Calculated properties

Crystal, Symmetry, Case, Method, Remark, Result, measured
orthorhombic HfVTi₂O₈, No. 65, -, r2SCAN+rVV10, -, magnetic moment per atom 0.1 μB per atom, -
orthorhombic W₃GeSi₅, No. 42, at p = 10 GPa, GGA-PBEsol, doubtful, density of states within about 0.2 eV of the Fermi energy 0.086 states/eV per atom, -
trigonal SiGe₇, No. 156, -, GFN1-xTB (tight binding), -, lowest optical phonon frequency at Γ (imaginary shown as negative) 41.86 1/cm, -
L10 TiAl, -, -, GGA-PBEsol, -, volume per atom 16 A^3/atom, -
orthorhombic ZrHf₇Si₈, No. 47, lattice fixed to that of ZrTi₇Si₈, r²SCAN, -, mean nearest-neighbour distance 2.653 angstrom; average distance from the Hf site to its 12 nearest neighbors 2.768 angstrom, -
tetragonal Ta₂O₅, No. 139, at p = 2.5 GPa, GGA-PBE, -, volume per atom 19 A^3/atom, Ta2O5 (Pmmm) at ambient pressure: volume 12.73 Å³/atom (diffraction)
hexagonal ZnSe, No. 186, lattice fixed to that of ZnS, GGA-PBEsol, -, C33 186.6 GPa; C44 17.88 GPa, -
MnP-type NiSi, Pnma, "+2.4% biaxial strain in the (001) plane, other dimensions held", GGA-PBEsol, -, density of states within about 0.2 eV of the Fermi energy 0.268 states/eV per atom; strain energy 17.44 meV/atom; mean biaxial stress (tension positive) 9.424 GPa, -
monoclinic PdTa₂P₃F₃, No. 8, -, PBE+D3(BJ), -, cell parameter a 12.36 angstrom; lattice parameter b 2.745 angstrom; c-axis lattice parameter 9.328 angstrom; mass per unit volume 7.147 g/cm³; mean nearest-neighbour distance 2.210 angstrom; interaxial angle β in the conventional cell 114.8 °, -
CdZn5S6, P3m1, -, r²SCAN, -, theoretical E_gap 2.2 eV, -
monoclinic NaZnBO₃, No. 15, -, LAK, -, electron effective mass 0.45 m0, -
tetragonal Cs₂CuInBr₆, No. 123, -, SevenNet-l3i5 (machine-learned potential), -, Hill-averaged shear modulus G_H 10.48 GPa; Hill-averaged Young's modulus 27.01 GPa; C11 42.74 GPa; C12 16.49 GPa; C13 15.31 GPa; C33 22.42 GPa, -